According to DFT-r2SCAN, substitutional Zn on the Ga site in GaInScN3 (#156) (1 in 4) (remark: doubtful: it includes the strain energy of another functional's geometry) has a substitution energy of 2.29 eV. According to DFT-r2SCAN, B2 ruthenium monoaluminide (110) (#221) (8.4 Å film) has a DOS within ~0.2 eV of E_F of 0.783 states/eV per atom. At the DFT-PBE level, a neutral Sn vacancy (site 2 of 2) in Sn3SiO8 (Cmmm) (24-atom cell) shows a mean radial displacement of the defect's first coordination shell (positive outward) of 0.114 Å and a maximum displacement of a host atom from its unrelaxed position of 0.198 Å. At the RPBE+D3 level, a two-dimensional (2D) nanosheet of BiSbTe3 (#160) (2 layers) shows a calculated E_g of 0.54 eV. At the DFT-PBEsol level, the (10-11) surface of GeSb2Se2Te2 (R-3m) (7.1 Å film) shows a DOS within ~0.2 eV of E_F of 0.349 states/eV per atom. In experiments on Ag3LiO2 (Ibam), the volume is 14.10 Å³/atom (diffraction). According to DFT-r2SCAN, Ag3LiO2 (#166) has a V/N of 16.2 Å³/atom. At the DFT-PBE level, titanium monosilicide (010) (#65) (8.3 Å film) shows a WF of 3.56 eV. According to r2SCAN+D3(BJ), a two-dimensional (2D) nanosheet of BiSb3Se2Te4 (#6) (2 layers) (remark: doubtful) has an electron affinity χ of 4.03 eV. According to DFT-PBE, a two-dimensional (2D) nanosheet of Bi2Sb2SeTe5 (remark: doubtful) has a valence band maximum below the vacuum level of 5.24 eV. At the DFT-PBEsol level, germanium(II) telluride (10-10) (#194) (7.4 Å film) shows a valence band maximum below the vacuum level of 4.25 eV. According to r2SCAN+D3(BJ), a two-dimensional (2D) nanosheet of SnCuO2 (#99) (1 layer) (remark: doubtful) has a WF of 5.32 eV. At the rSCAN level, the (110) surface of NbW2Si6 (C2/m) (8.6 Å film) (remark: doubtful: it includes the strain energy of another functional's geometry) shows a surface formation energy of 2.30 J/m². According to DFT-r2SCAN, Ag substituting for Hg (site 3 of 3) in MgCdHg3S5 (Imm2) (16.7% Ag) has a unit-cell edge length a of 4.127 Å, a lattice parameter b of 4.119 Å, a lattice parameter c of 29.27 Å, a mean dopant–neighbour distance over the 4 closest atoms of 2.518 Å and a change in average atomic volume of -1.201 %. According to DFT (LDA), a (110)-oriented slab of Ag2LiGe (about 9 Å thick, with Mg for the outermost Ag) has a WF of 3.86 eV. At the DFT-PBE level, InYN2 (110) (#123) (7.2 Å film) (remark: doubtful: the k-mesh, or the interpolation on it, may be too coarse) shows an electronic DOS g(E_F) of 0.075 states/eV per atom. According to DFT-PBE, BiCoMnSb3 (#6) has a density of 8.598 g/cm³, a mean NN distance of 2.584 Å, a unit-cell edge length a of 5.800 Å, a lattice parameter b of 3.465 Å, a lattice parameter c of 6.613 Å and a cell angle beta (conventional cell) of 90.91 °. According to DFT (LDA), Hg2SSe (10-10) (#186) (11.3 Å film) has an electron affinity χ of 5.28 eV. At the SevenNet-l3i5+D3(BJ) (machine-learned potential) level, Hf4Sr2PbBaO12 (#123) (remark: doubtful: the cell and its end members may not have kept one structure) shows a BaSrHf2O6–PbSrHf2O6 mixing energy (P4/mmm endmembers as reference) of 2.343 meV atom⁻¹. At the HSE06@PBE level, chalcopyrite CaGeN2 (110) (7.7 Å film) shows a calculated E_g^dir of 3.161 eV. At the rSCAN level, TlScRbCsCl6 (#216) (remark: doubtful: it includes the strain energy of another functional's geometry) shows a Cs2ScTlCl6–Rb2ScTlCl6 mixing energy (Fm-3m endmembers as reference) of 0.096 meV atom⁻¹. According to DFT-PBE, P substituting for Se in PdTeSe (P3m1) (1 in 9) has a substitution energy of 0.59 eV. At the DFT-PBE level, substitutional As on the Ge site (next to 3 Ge and 1 Si) in Ge3Si (#10) (1 in 24) shows a substitution energy of 0.39 eV. At the r2SCAN+D3(BJ) level, substitutional Mg on the Sb site in rhombohedral diantimony tritelluride (#166) (12.5% Mg) shows a unit-cell edge length a of 4.243 Å, a lattice parameter c of 30.62 Å, a mean dopant–neighbour distance over the 6 closest atoms of 2.975 Å and a change in average atomic volume of -2.685 %. At the DFT (LDA) level, L11 CuPt (remark: doubtful: it includes the strain energy of another functional's geometry) shows a formation enthalpy of -0.09 eV atom⁻¹.